{"formula": "B1 barium selenide", "xc": "rVV10", "K0 [GPa]": 39, "experiment": "bulk modulus = 39.6 GPa (298 K, isothermal)"}
{"formula": "chalcopyrite zinc tin arsenide", "sg": "I-42d, #122", "xc": "rev-vdW-DF2", "K0 [GPa]": 56}
{"formula": "spherocobaltite (cobalt(II) carbonate)", "xc": "AM05", "K0 [GPa]": 131, "experiment": "bulk modulus = 125 GPa (calcite structure, powder, 300 K, high-pressure energy-dispersive XRD)"}
{"formula": "α-BeH2", "sg": "Ibam", "xc": "optB88-vdW", "K0 [GPa]": 26}
{"formula": "NaCl-type cesium hydride", "xc": "MS2", "K0 [GPa]": 9, "experiment": "bulk modulus = 8 GPa (powder, high-pressure X-ray diffraction)"}
{"formula": "chalcopyrite copper indium diselenide", "xc": "PBE+D3", "K0 [GPa]": 60, "experiment": "bulk modulus = 48 GPa (chalcopyrite)"}
{"formula": "NaCl-type calcium telluride", "xc": "revPBE+D3", "K0 [GPa]": 42, "experiment": "bulk modulus = 42 GPa (powder)"}
{"formula": "cubic cadmium(II) sulfide", "sg": "F-43m, #216", "xc": "vdW-DF3-opt2", "K0 [GPa]": 58, "experiment": "CdS (P63mc): bulk modulus = 59 GPa"}
{"formula": "HoVO4", "sg": "I41/amd", "xc": "r2SCAN", "K0 [GPa]": 148, "experiment": "bulk modulus = 143 GPa (powder, high-pressure X-ray diffraction in argon)"}
{"formula": "orthorhombic AsCeRh", "sg": "Pnma, #62", "xc": "r²SCAN+D4, Reuss's bound, as under hydrostatic pressure", "K0 [GPa]": 94, "experiment": "bulk modulus = 70 GPa (250 K, synchrotron powder XRD in a diamond anvil cell to 2.5 GPa)"}
{"formula": "bismuth-I", "xc": "BLYP", "K0 [GPa]": 14, "experiment": "bulk modulus = 31.5 GPa (I)"}
{"formula": "C49 zirconium disilicide", "xc": "PBEsol", "K0 [GPa]": 136}
{"formula": "orthorhombic YAlO₃ (yttrium orthoaluminate)", "sg": "Pnma, #62", "xc": "r²SCANh", "K0 [GPa]": 215, "experiment": "bulk modulus = 192 GPa"}
{"formula": "gray As", "sg": "R-3m", "xc": "r²SCAN+D3", "K0 [GPa]": 44, "experiment": "bulk modulus = 63.1 GPa (298 K)"}
{"formula": "cubic BaTiO3", "sg": "Pm-3m", "xc": "r2SCAN", "K0 [GPa]": 181, "experiment": "bulk modulus = 200 GPa (cubic perovskite)"}
{"formula": "rock-salt zirconium monocarbide", "sg": "Fm-3m, #225", "xc": "revPBE+D3", "K0 [GPa]": 236, "experiment": "bulk modulus = 214.2 GPa (NaCl type (B1), 298 K, sample density 6.118 g/cm3)"}